First-principles data

When YBrClI (P-1) is calculated with RS-DDH, the computed electronic band gap is 4.2 eV. When C6H6N2O4S (Cc) is calculated with DFT (LDA) (remark: doubtful: it includes the strain energy of another functional's geometry), the E_f is -0.4 eV/atom. When BeCuGaS3 (Cc) (constrained to the BeCuGaSe3 lattice) is calculated with DFT (r2SCAN) (remark: doubtful), the hole conductivity effective mass (directional harmonic mean) is 0.878 mₑ. When Ga2BiO5 (C2/c) is calculated with AM05 (remark: doubtful: it includes the strain energy of another functional's geometry), the E_f is -1.4 eV/atom. When TiPd2Ag4 (C2/m) (external pressure of 10 GPa) is calculated with DFT-PBEsol, the mean density of states in a window of roughly ±0.2 eV centred on E_F is 0.461 states/eV per atom. When tetragonal YNbO4 (I41/a) is calculated with hybrid DFT (HSE06), the computed electronic band gap is 5.6 eV. As measured, YNbO4 (C2/c) has a band gap of 4.1 eV. We ran r2SCAN+D3(BJ) on ordered Ti0.5Hf0.5SnS4 (P2/m) and found that its E_f is -1.1 eV/atom. When SrNiCuZn (R3m) is calculated with MACE-MPA-0 (machine-learned potential), the lowest q = 0 optical phonon frequency ν_opt (minus sign if imaginary) is 62.11 cm^-1. When TiFeCoIn (F-43m) is calculated with AM05, the mean density of states in a window of roughly ±0.2 eV centred on E_F is 0.307 states/eV per atom and the ⟨v_F⟩ is 2.170 10⁵ m/s. When Al4NP2Sb (Pm) is calculated with DFT-PBEsol, the mean density of states in a window of roughly ±0.2 eV centred on E_F is 0.165 states/eV per atom. We ran rev-vdW-DF2 on SnMoS2Te2 (P-6m2) and found that its E_f is -0.3 eV/atom. When Ba2MgUO6 (Fm-3m) (+3% biaxial strain in the (111) plane, other dimensions held) is calculated with hybrid DFT (HSE06), the computed minimum direct band gap is 3.892 eV. When RaSr2Cd6As6 (P-31m) is calculated with MS0, the computed minimum direct band gap is 0.394 eV. We ran EAM (force field) on TiPt2Al (P4/mmm) (-3% (001) biaxial strain, out-of-plane dimension fixed) (remark: doubtful: it relaxed to a cell whose proportions differ from the given one's by over 8%; without LO-TO splitting) and found that its highest-frequency Γ mode without LO–TO splitting is 306 cm^-1. When LaScOSe2 (P4/nmm) is calculated with revTPSS, the reflectivity at 589 nm is 31.10 %, the optical constant n at 589 nm is 3.479, the imaginary refractive index (589 nm) is 0.371, the optical constant n at 193 nm is 2.034 and the imaginary refractive index (193 nm) is 1.653. We ran rev-vdW-DF2 on MnRuBr6 (C2/m) ((010)-plane biaxial strain: -2.4%) and found that its volume is 25 Å^3/atom. When V3InN (Cmcm) is calculated with hybrid DFT (HSE06), the computed electronic band gap is 0.0 eV. We ran DFT-PBEsol on Co2Pd3 (C2/m) and found that its magnetization M is 1.0 Bohr magnetons per atom. When C4H16Cl4FeN2 (P21/c) (external pressure of 0.5 GPa) is calculated with SevenNet-l3i5+D3(BJ) (machine-learned potential) (remark: without LO-TO splitting), the highest-frequency Γ mode without LO–TO splitting is 3199 cm^-1. When FeCoSe3 (Cmc21) is calculated with DFT (r2SCAN), the E_f is -0.2 eV/atom. We ran hybrid DFT (HSE06) on Hf4CO (Cmmm) and found that its E_f is -1.2 eV/atom. We ran DFT (r2SCAN) on IrRh3 (Pm-3m) and found that its bulk modulus is 308 GPa. When NbRh2Co (P4/mmm) is calculated with hybrid DFT (HSE06), the mean density of states in a window of roughly ±0.2 eV centred on E_F is 0.370 states/eV per atom and the ⟨v_F⟩ is 5.857 10⁵ m/s. When La3TaS7 (Cmcm) ((001)-plane biaxial strain: +3%) is calculated with PET-OMAD-S+D3(BJ) (machine-learned potential), the strain energy is 12.66 meV atom⁻¹ and the mean biaxial stress (tension positive) is 2.869 GPa. When NaYCl2Br2 (R3m) is calculated with DFT (LDA) (remark: doubtful: it includes the strain energy of another functional's geometry), the E_f is -2.1 eV/atom. When CoPt (P-3m1) is calculated with LAK, the volume is 14 Å^3/atom. Experiment gives CoPt (P4/mmm) a volume of 13.34 Å³/atom (diffraction). We ran MS0 on Sr2MgAg4Ga3 (P-4m2) (remark: doubtful: it includes the strain energy of another functional's geometry) and found that its E_f is -0.4 eV/atom. We ran DFT-PBEsol on ordered RbNaAgSb0.5P0.5 (Pm) and found that its E_onset (α = 10 μm⁻¹) is 1.452 eV, its reflectivity at 589 nm is 38.38 %, its optical constant n at 589 nm is 3.798, its imaginary refractive index (589 nm) is 1.278, its optical constant n at 193 nm is 0.880 and its imaginary refractive index (193 nm) is 1.157. We ran DFT (r2SCAN) on Sr4Tl2Ge2BiAs (Pm) and found that its mean density of states in a window of roughly ±0.2 eV centred on E_F is 0.123 states/eV per atom. When TaW4MoAs6 (P3m1) (-0.8% uniaxial strain along [0001]) is calculated with v2-sregTM, the mean density of states in a window of roughly ±0.4 eV centred on E_F is 0.973 states/eV per atom. When Ba2MnP2O8 (C2/m) ((001)-plane biaxial strain: +1.6%) is calculated with HISS, the volume is 17 Å^3/atom. Measurements on unstrained Ba2MnP2O8 (P21/c) find a volume of 14.89 Å³/atom (diffraction). We ran DFT-PBEsol on SrScAuSe3 (P21/m) and found that its E_f is -1.4 eV/atom.